Simulation summary

Task: estimate the PET-OMAD-S (machine-learned potential) result for the gallium aluminum nitride GaAl2N3 (C222, orthorhombic) (remark: without LO-TO splitting).
Answer: highest optical phonon frequency at Γ 756 cm^-1

Q: What does PET-OMat-S (machine-learned potential) give for Ta2GeB (P63/mmc, hexagonal) (remark: without LO-TO splitting)?
A: The highest optical phonon frequency at Γ is 659 cm^-1.

Task: estimate the DFT (r2SCAN) result for intermetallic VMo3Cu4Al4 (I4mm, tetragonal) (at 16 GPa) (remark: without LO-TO splitting).
Answer: highest optical phonon frequency at Γ 361 cm^-1

Task: estimate the DFT (r2SCAN) result for K2TeSOF4 (Cm) (remark: without LO-TO splitting).
Answer: highest optical phonon frequency at Γ 811 cm^-1

Q: What does DFT (r2SCAN) give for the cadmium mercury zinc selenide CdHgZn2Se4 (R3m, rhombohedral) (remark: without LO-TO splitting)?
A: The highest optical phonon frequency at Γ is 224 cm^-1.

Q: What does PET-OMAD-S (machine-learned potential) give for GaSc3N3As (P3m1, trigonal) (remark: doubtful: it relaxed to a cell whose proportions differ from the given one's by over 8%; without LO-TO splitting)?
A: The highest optical phonon frequency at Γ is 642 cm^-1.

Task: estimate the SevenNet-l3i5+D3(BJ) (machine-learned potential) result for cinnabar (mercury(II) sulfide) (shear strain of +1.5% between the [0001] and [1-100] directions) (remark: without LO-TO splitting).
Answer: highest optical phonon frequency at Γ 327 cm^-1
When unstrained HgS (cinnabar, P3121) is measured, the highest zone-centre phonon is 347.6 cm⁻¹ (powder, Raman spectroscopy).

Q: What does PET-OMAD-S (machine-learned potential) give for intermetallic AgCu2Al (P-6m2, hexagonal) (remark: without LO-TO splitting)?
A: The highest optical phonon frequency at Γ is 325 cm^-1.

Task: estimate the DFT-PBEsol result for lead metastannate (PbSnO3) (R-3, rhombohedral) (at 3 GPa) (remark: without LO-TO splitting).
Answer: highest optical phonon frequency at Γ 612 cm^-1

Task: estimate the DFT (r2SCAN) result for intermetallic CaY2Cu2Au (I4mm, tetragonal) (remark: without LO-TO splitting).
Answer: highest optical phonon frequency at Γ 200 cm^-1

Task: estimate the DFT-PBEsol result for the lanthanum scandium oxide LaSc5O9 (Cm, monoclinic) (remark: without LO-TO splitting).
Answer: highest optical phonon frequency at Γ 664 cm^-1

Q: What does DFT-PBEsol give for Ta2AlC MAX phase (P63/mmc, hexagonal) (-3% (11-20) biaxial strain) (remark: without LO-TO splitting)?
A: The highest optical phonon frequency at Γ is 737 cm^-1.

Q: What does DFT (r2SCAN) give for intermetallic PdAu2Zn2 (R-3m, rhombohedral) (at 4.5 GPa) (remark: without LO-TO splitting)?
A: The highest optical phonon frequency at Γ is 190 cm^-1.

Q: What does PET-MAD-S 1.6 (machine-learned potential) give for LaYSeS (R3m, rhombohedral) (remark: without LO-TO splitting)?
A: The highest optical phonon frequency at Γ is 263 cm^-1.

Q: What does DFT-PBEsol give for Ta2V2W3 (R-3m) (remark: without LO-TO splitting)?
A: The highest optical phonon frequency at Γ is 273 cm^-1.

Task: estimate the SevenNet-l3i5 (machine-learned potential) result for intermetallic Sc2Mn3Ir (R-3m, rhombohedral) (remark: without LO-TO splitting).
Answer: highest optical phonon frequency at Γ 286 cm^-1

Q: What does optB86b-vdW give for intermetallic HfZnIn2 (P4/mmm, tetragonal) (remark: without LO-TO splitting)?
A: The highest optical phonon frequency at Γ is 175 cm^-1.

Q: What does DFT (r2SCAN) give for intermetallic CrMn2Ni (Fm-3m, cubic) (+2.4% (001) biaxial strain) (remark: without LO-TO splitting)?
A: The highest optical phonon frequency at Γ is 274 cm^-1.

Task: estimate the DFT-PBEsol result for PbBiO2Cl (Cmcm, orthorhombic) (remark: without LO-TO splitting).
Answer: highest optical phonon frequency at Γ 526 cm^-1

Q: What does DFT-PBEsol give for CsZnI3 (Cmc21) (at 1.5 GPa) (remark: without LO-TO splitting)?
A: The highest optical phonon frequency at Γ is 203 cm^-1.

Task: estimate the PET-OMAD-S (machine-learned potential) result for the niobium hafnium tantalum carbide NbHfTaC3 (Imm2, orthorhombic) (remark: without LO-TO splitting).
Answer: highest optical phonon frequency at Γ 648 cm^-1

Task: estimate the DFT-PBEsol result for the ruthenium indium silicide Ru3InSi2 (P4/mmm, tetragonal) (remark: without LO-TO splitting).
Answer: highest optical phonon frequency at Γ 402 cm^-1

Q: What does DFT-PBEsol give for Cs2Fe4Se3S (Amm2, orthorhombic) (remark: without LO-TO splitting)?
A: The highest optical phonon frequency at Γ is 392 cm^-1.

Task: estimate the DFT-PBEsol result for the potassium sodium chloride KNa4Cl5 (R-3m, rhombohedral) (remark: without LO-TO splitting).
Answer: highest optical phonon frequency at Γ 238 cm^-1

Task: estimate the DFT-PBEsol result for intermetallic MnIn2 (P4/mmm, tetragonal) (remark: without LO-TO splitting).
Answer: highest optical phonon frequency at Γ 248 cm^-1

Task: estimate the MACE-MPA-0 (machine-learned potential) result for C15 LaNi2 (remark: without LO-TO splitting).
Answer: highest optical phonon frequency at Γ 193 cm^-1

Q: What does MACE-MPA-0 (machine-learned potential) give for the calcium rhodium cobalt phosphide CaRhCoP2 (I-4m2, tetragonal) (shear strain of +3% between the [110] and [001] directions) (remark: without LO-TO splitting)?
A: The highest optical phonon frequency at Γ is 339 cm^-1.

Q: What does r2SCAN+D3(BJ) give for HfSSe (P3m1, trigonal) (at 0.5 GPa) (remark: without LO-TO splitting)?
A: The highest optical phonon frequency at Γ is 327 cm^-1.

Q: What does hybrid DFT (HSE06) give for CaCu2SiS4 (I-42m) (+1.6% uniaxial strain along [100]) (remark: without LO-TO splitting)?
A: The highest optical phonon frequency at Γ is 525 cm^-1.

Q: What does DFT-PBEsol give for the scandium palladium silicide Sc2PdSi2 (P4/mbm, tetragonal) (remark: without LO-TO splitting)?
A: The highest optical phonon frequency at Γ is 413 cm^-1.

Q: What does DFT-PBEsol give for dicobalt diphosphate (Co2P2O7) (C2/m, monoclinic) (remark: without LO-TO splitting)?
A: The highest optical phonon frequency at Γ is 1132 cm^-1.

Q: What does hybrid DFT (HSE06) give for intermetallic Ir3Ga2Al (P4/mmm, tetragonal) (-0.75% (001) biaxial strain) (remark: without LO-TO splitting)?
A: The highest optical phonon frequency at Γ is 394 cm^-1.